Calculated properties

[PBE] 4H-SiC [P63mc], -1% biaxial strain in the (11-20) plane: mean electron mass = 0.35 m_e; vs measured: unstrained SiC (4H, P63mc): electron mass = 0.36 m_e (300 K)
[PET-OMAD-S (machine-learned potential)] Ge [No. 63]: volume = 24.7 Å³/atom; vs measured: Ge (Fd-3m): volume = 22.64 Å³/atom (298 K, diffraction)
[PBEsol] yttrium oxide (Y2O3) [No. 132]: volume = 15.6 Å³/atom; vs measured: Y2O3 (Ia-3): volume = 15.07 Å³/atom (298 K, diffraction)
[SevenNet-0 (machine-learned potential)] GaAlN2 [P3m1], -1% biaxial strain in the (11-20) plane: volume = 11.0 Å³/atom
[MACE-MPA-0 (machine-learned potential)] tin strontium titanium oxide (SnSrTi2O6) [No. 38] (remark: without LO-TO splitting): top optical phonon = 687 cm-1
[r2SCAN] cubic perovskite SrTaO3 [No. 221]: volume = 13.2 Å³/atom
[PBE+D3(BJ)] Cs4MgAs2Cl12 [No. 166], ε_biax = +1% in the (10-10) plane, all other strains zero: hole mass (harmonic mean over directions) = 1.959 m_e
[r2SCAN] SrCu2Sb2 [P4/nmm], +1% biaxial strain in the (001) plane: computed band gap = 0.00 eV; vs measured: unstrained SrCu2Sb2 (P4/nmm): band gap = 0 eV (a metal, no gap)
[PBE] Ca2SeSO6 [No. 31], ε_biax = +3.6% in the (001) plane, all other strains zero: mean distance to the nearest neighbour = 1.795 Å, shortest distance from Se to its first shell of neighbours = 1.723 Å, longest distance from Se to its first shell of neighbours = 1.734 Å
[r2SCAN+D3(BJ)] H4MgZnO4 [No. 12], uniaxially strained by +0.75% along [010]: computed band gap = 3.62 eV
[SCAN] Mg4TiSiO8 [F-43m]: hole mass (harmonic mean over directions) = 2.181 m_e
[PBEsol] Al3NAsSb [P3m1], on the lattice of Ga3NAsSb: mean distance to the nearest neighbour = 2.243 Å
[SevenNet-l3i5 (machine-learned potential)] scandium gallium oxide (ScGaO3) [No. 155], under biaxial strain of -2.4% in the (0001) plane (remark: without LO-TO splitting): top optical phonon = 659 cm-1
[PET-MAD-S 1.6+D3(BJ) (machine-learned potential)] monoclinic ZrO2 [No. 14], under biaxial strain of -1.5% in the (001) plane: volume = 11.5 Å³/atom; vs measured: unstrained ZrO2 (P21/c): volume = 11.73 Å³/atom (298 K, diffraction)
[r2SCAN] intermetallic W3MoIr2Cu2 [No. 6], under biaxial strain of -3% in the (010) plane: volume = 13.8 Å³/atom
[PBE+U] Na6NiB4O10 [No. 2]: net moment = 0.10 μB/atom
[PET-OMat-S (machine-learned potential)] copper nickel fluoride (CuNiF4) [No. 65]: lowest optical phonon at the zone centre (negative if imaginary) = -205.7 cm⁻¹
[PBE] Ti3Co3Ge2Si [No. 174]: energy of formation = -0.60 eV/atom
[PBEsol] hafnium zirconium oxide (HfZr3O8) [No. 25], uniaxially strained by +1.2% along [001]: volume = 11.1 Å³/atom
[PBEsol] Ge2SSe, sheet, +2% uniaxial strain in its plane, at right angles to a shortest lattice vector, other dimensions held: energy relative to the unstrained cell = 1.286 meV/atom, uniaxial stress, positive in tension = 0.511 N/m
[PBEsol] sodium lithium fluoride (NaLi2F3) [No. 10], under biaxial strain of -0.5% in the (010) plane: lattice constant a = 5.191 Å, lattice constant b = 3.010 Å, lattice constant c = 7.343 Å, density = 2.717 g/cm³, mean distance to the nearest neighbour = 2.080 Å, shortest distance from Na to its first shell of neighbours = 2.152 Å
[MACE-MPA-0 (machine-learned potential)] nickel bismuth lead oxide (NiBi2PbO6) [No. 146]: bulk modulus = 96 GPa
[rev-vdW-DF2] PbMgS2 [P3m1]: volume = 28.1 Å³/atom
[PBE] InTaO4 [P-4m2]: energy of formation = -2.22 eV/atom